DFT results

KSrVO4 (P212121) by r²SCAN+rVV10 -> lattice thermal conductivity along a at 300 K by the Boltzmann equation in r2SCAN 1.92 W/(m K), lattice thermal conductivity along b at 300 K by the Boltzmann equation in r2SCAN 1.60 W/(m K), lattice thermal conductivity along c at 300 K by the Boltzmann equation in r2SCAN 1.61 W/(m K), free path beyond which half of the heat is carried at 300 K by the Boltzmann equation in r2SCAN 10.6 nm, mean lattice thermal conductivity with one isotope of each element at 300 K by the Boltzmann equation in r2SCAN 1.72 W/(m K), share of the heat-carrying phonons' scattering that is by four-phonon collisions at 300 K by the Boltzmann equation in r2SCAN 16.2 %
rhombohedral lithium antimonate (R3c) by DFT (r2SCAN) -> lattice thermal conductivity along a at 300 K by the Boltzmann equation in r2SCAN 15.62 W/(m K), lattice thermal conductivity along b at 300 K by the Boltzmann equation in r2SCAN 15.62 W/(m K), lattice thermal conductivity along c at 300 K by the Boltzmann equation in r2SCAN 22.38 W/(m K), free path beyond which half of the heat is carried at 300 K by the Boltzmann equation in r2SCAN 52.3 nm, mean lattice thermal conductivity with one isotope of each element at 300 K by the Boltzmann equation in r2SCAN 18.08 W/(m K), share of the heat-carrying phonons' scattering that is by four-phonon collisions at 300 K by the Boltzmann equation in r2SCAN 8.2 %
monoclinic B2Ba3S6 (C2/c) by DFT (r2SCAN) -> lattice thermal conductivity along a at 300 K by the Boltzmann equation in r2SCAN 1.55 W/(m K), lattice thermal conductivity along b at 300 K by the Boltzmann equation in r2SCAN 1.39 W/(m K), lattice thermal conductivity along c at 300 K by the Boltzmann equation in r2SCAN 1.26 W/(m K), free path beyond which half of the heat is carried at 300 K by the Boltzmann equation in r2SCAN 23.0 nm, mean lattice thermal conductivity with one isotope of each element at 300 K by the Boltzmann equation in r2SCAN 1.42 W/(m K), share of the heat-carrying phonons' scattering that is by four-phonon collisions at 300 K by the Boltzmann equation in r2SCAN 7.8 %
orthorhombic CaGa2Te4 (Cccm) by r²SCAN+rVV10 -> lattice thermal conductivity along a at 300 K by the Boltzmann equation in r2SCAN 2.26 W/(m K), lattice thermal conductivity along b at 300 K by the Boltzmann equation in r2SCAN 1.09 W/(m K), lattice thermal conductivity along c at 300 K by the Boltzmann equation in r2SCAN 1.10 W/(m K), free path beyond which half of the heat is carried at 300 K by the Boltzmann equation in r2SCAN 21.3 nm, mean lattice thermal conductivity with one isotope of each element at 300 K by the Boltzmann equation in r2SCAN 1.50 W/(m K), share of the heat-carrying phonons' scattering that is by four-phonon collisions at 300 K by the Boltzmann equation in r2SCAN 7.9 %
chalcopyrite copper gallium telluride by DFT (r2SCAN) -> lattice thermal conductivity along a at 300 K by the Boltzmann equation in r2SCAN 11.71 W/(m K), lattice thermal conductivity along b at 300 K by the Boltzmann equation in r2SCAN 11.71 W/(m K), lattice thermal conductivity along c at 300 K by the Boltzmann equation in r2SCAN 11.77 W/(m K), free path beyond which half of the heat is carried at 300 K by the Boltzmann equation in r2SCAN 171.0 nm, mean lattice thermal conductivity with one isotope of each element at 300 K by the Boltzmann equation in r2SCAN 11.97 W/(m K), share of the heat-carrying phonons' scattering that is by four-phonon collisions at 300 K by the Boltzmann equation in r2SCAN 15.3 %; vs measured: thermal conductivity 0.064 W/(cm K) (chalcopyrite), thermal conductivity 7.4 W/(m K) (300 K)
monoclinic Bi4Na2O7 (C2/c) by DFT (r2SCAN) -> lattice thermal conductivity along a at 300 K by the Boltzmann equation in r2SCAN 0.90 W/(m K), lattice thermal conductivity along b at 300 K by the Boltzmann equation in r2SCAN 1.12 W/(m K), lattice thermal conductivity along c at 300 K by the Boltzmann equation in r2SCAN 1.52 W/(m K), free path beyond which half of the heat is carried at 300 K by the Boltzmann equation in r2SCAN 14.9 nm, mean lattice thermal conductivity with one isotope of each element at 300 K by the Boltzmann equation in r2SCAN 1.16 W/(m K), share of the heat-carrying phonons' scattering that is by four-phonon collisions at 300 K by the Boltzmann equation in r2SCAN 17.0 %
triclinic N3SrW (P1) by r²SCAN+rVV10 -> lattice thermal conductivity along a at 300 K by the Boltzmann equation in r2SCAN 9.57 W/(m K), lattice thermal conductivity along b at 300 K by the Boltzmann equation in r2SCAN 5.56 W/(m K), lattice thermal conductivity along c at 300 K by the Boltzmann equation in r2SCAN 5.42 W/(m K), free path beyond which half of the heat is carried at 300 K by the Boltzmann equation in r2SCAN 34.3 nm, mean lattice thermal conductivity with one isotope of each element at 300 K by the Boltzmann equation in r2SCAN 7.19 W/(m K), share of the heat-carrying phonons' scattering that is by four-phonon collisions at 300 K by the Boltzmann equation in r2SCAN 8.5 %
tetragonal ordered GaSb0.75P0.25 (I-42m) by r²SCAN+rVV10 -> lattice thermal conductivity along a at 300 K by the Boltzmann equation in r2SCAN 21.06 W/(m K), lattice thermal conductivity along b at 300 K by the Boltzmann equation in r2SCAN 21.06 W/(m K), lattice thermal conductivity along c at 300 K by the Boltzmann equation in r2SCAN 17.64 W/(m K), free path beyond which half of the heat is carried at 300 K by the Boltzmann equation in r2SCAN 226.2 nm, mean lattice thermal conductivity with one isotope of each element at 300 K by the Boltzmann equation in r2SCAN 20.39 W/(m K), share of the heat-carrying phonons' scattering that is by four-phonon collisions at 300 K by the Boltzmann equation in r2SCAN 13.0 %
tetragonal neodymium arsenate (I4_1/a) by DFT (r2SCAN) -> lattice thermal conductivity along a at 300 K by the Boltzmann equation in r2SCAN 9.41 W/(m K), lattice thermal conductivity along b at 300 K by the Boltzmann equation in r2SCAN 9.41 W/(m K), lattice thermal conductivity along c at 300 K by the Boltzmann equation in r2SCAN 6.83 W/(m K), free path beyond which half of the heat is carried at 300 K by the Boltzmann equation in r2SCAN 42.0 nm, mean lattice thermal conductivity with one isotope of each element at 300 K by the Boltzmann equation in r2SCAN 8.64 W/(m K), share of the heat-carrying phonons' scattering that is by four-phonon collisions at 300 K by the Boltzmann equation in r2SCAN 2.8 %
tetragonal ordered Mg0.5Cd0.5Te (P-4m2) by DFT (r2SCAN) -> lattice thermal conductivity along a at 300 K by the Boltzmann equation in r2SCAN 6.25 W/(m K), lattice thermal conductivity along b at 300 K by the Boltzmann equation in r2SCAN 6.25 W/(m K), lattice thermal conductivity along c at 300 K by the Boltzmann equation in r2SCAN 5.36 W/(m K), free path beyond which half of the heat is carried at 300 K by the Boltzmann equation in r2SCAN 108.7 nm, mean lattice thermal conductivity with one isotope of each element at 300 K by the Boltzmann equation in r2SCAN 6.10 W/(m K), share of the heat-carrying phonons' scattering that is by four-phonon collisions at 300 K by the Boltzmann equation in r2SCAN 21.7 %
BeGeAs2 (I-42d) by r²SCAN+rVV10 -> lattice thermal conductivity along a at 300 K by the Boltzmann equation in r2SCAN 47.61 W/(m K), lattice thermal conductivity along b at 300 K by the Boltzmann equation in r2SCAN 47.61 W/(m K), lattice thermal conductivity along c at 300 K by the Boltzmann equation in r2SCAN 45.95 W/(m K), free path beyond which half of the heat is carried at 300 K by the Boltzmann equation in r2SCAN 379.3 nm, mean lattice thermal conductivity with one isotope of each element at 300 K by the Boltzmann equation in r2SCAN 49.71 W/(m K), share of the heat-carrying phonons' scattering that is by four-phonon collisions at 300 K by the Boltzmann equation in r2SCAN 6.1 %
rhombohedral AgAsO3 (R-3) by DFT (r2SCAN) -> lattice thermal conductivity along a at 300 K by the Boltzmann equation in r2SCAN 4.59 W/(m K), lattice thermal conductivity along b at 300 K by the Boltzmann equation in r2SCAN 4.59 W/(m K), lattice thermal conductivity along c at 300 K by the Boltzmann equation in r2SCAN 1.13 W/(m K), free path beyond which half of the heat is carried at 300 K by the Boltzmann equation in r2SCAN 4.7 nm, mean lattice thermal conductivity with one isotope of each element at 300 K by the Boltzmann equation in r2SCAN 3.45 W/(m K), share of the heat-carrying phonons' scattering that is by four-phonon collisions at 300 K by the Boltzmann equation in r2SCAN 10.4 %
BaSiN2 (Cmce) by DFT (r2SCAN) -> lattice thermal conductivity along a at 300 K by the Boltzmann equation in r2SCAN 9.96 W/(m K), lattice thermal conductivity along b at 300 K by the Boltzmann equation in r2SCAN 3.85 W/(m K), lattice thermal conductivity along c at 300 K by the Boltzmann equation in r2SCAN 9.10 W/(m K), free path beyond which half of the heat is carried at 300 K by the Boltzmann equation in r2SCAN 29.7 nm, mean lattice thermal conductivity with one isotope of each element at 300 K by the Boltzmann equation in r2SCAN 7.69 W/(m K), share of the heat-carrying phonons' scattering that is by four-phonon collisions at 300 K by the Boltzmann equation in r2SCAN 5.4 %
SiSeS (P21/c) by r²SCAN+D4 -> lattice thermal conductivity along a at 300 K by the Boltzmann equation in r2SCAN 1.28 W/(m K), lattice thermal conductivity along b at 300 K by the Boltzmann equation in r2SCAN 3.54 W/(m K), lattice thermal conductivity along c at 300 K by the Boltzmann equation in r2SCAN 6.79 W/(m K), share of the heat-carrying phonons' scattering that is by four-phonon collisions at 300 K by the Boltzmann equation in r2SCAN 11.0 %, free path beyond which half of the heat is carried at 300 K by the Boltzmann equation in r2SCAN 29.8 nm, mean lattice thermal conductivity with one isotope of each element at 300 K by the Boltzmann equation in r2SCAN 3.95 W/(m K)
CdZnSn2As4 (I-4) by r²SCAN+rVV10 -> lattice thermal conductivity along a at 300 K by the Boltzmann equation in r2SCAN 10.27 W/(m K), lattice thermal conductivity along b at 300 K by the Boltzmann equation in r2SCAN 10.27 W/(m K), lattice thermal conductivity along c at 300 K by the Boltzmann equation in r2SCAN 10.30 W/(m K), free path beyond which half of the heat is carried at 300 K by the Boltzmann equation in r2SCAN 272.2 nm, mean lattice thermal conductivity with one isotope of each element at 300 K by the Boltzmann equation in r2SCAN 10.44 W/(m K), share of the heat-carrying phonons' scattering that is by four-phonon collisions at 300 K by the Boltzmann equation in r2SCAN 15.0 %
trigonal As2CaMgZn (P3m1) by DFT (r2SCAN) -> lattice thermal conductivity along a at 300 K by the Boltzmann equation in r2SCAN 4.81 W/(m K), lattice thermal conductivity along b at 300 K by the Boltzmann equation in r2SCAN 4.81 W/(m K), lattice thermal conductivity along c at 300 K by the Boltzmann equation in r2SCAN 3.23 W/(m K), free path beyond which half of the heat is carried at 300 K by the Boltzmann equation in r2SCAN 20.1 nm, mean lattice thermal conductivity with one isotope of each element at 300 K by the Boltzmann equation in r2SCAN 4.37 W/(m K), share of the heat-carrying phonons' scattering that is by four-phonon collisions at 300 K by the Boltzmann equation in r2SCAN 9.8 %